Simulation summary

B2 YMg [Pm-3m]
functional: HSEsol
V/N: 27.1 Å3/atom
experiment: volume 27.20 Å³/atom (diffraction)